DFT results

With LAK, we obtain for BaSrCd2 (Fm-3m) a mean atomic volume of 39 Å³/atom. Calculations on Al3P2As (No. 8) with PBE+D3 yield a mean atomic volume of 21 Å³/atom. With DFT (PBEsol), we obtain for HfCaO2F2 (No. 160) a mean atomic volume of 12 Å³/atom. Calculations on orthorhombic MgSiN2 (Pna21) with BLYP yield a mean atomic volume of 11 Å³/atom. With GFN1-xTB (tight binding), we obtain for Si2GeC (P3m1) a mean atomic volume of 17 Å³/atom. With PET-MAD-S 1.6 (machine-learned potential), we obtain for Hg2AsI (R3m) a mean atomic volume of 34 Å³/atom. Calculations on cubic Rh2CuO4 with CHGNet 0.3.0 (machine-learned potential) yield a mean atomic volume of 11 Å³/atom. When Rh2CuO4 (I41/amd) is measured, the volume is 10.76 Å³/atom (295 K, diffraction). With AM05, we obtain for ZrVSi4 (F222) a mean atomic volume of 14 Å³/atom.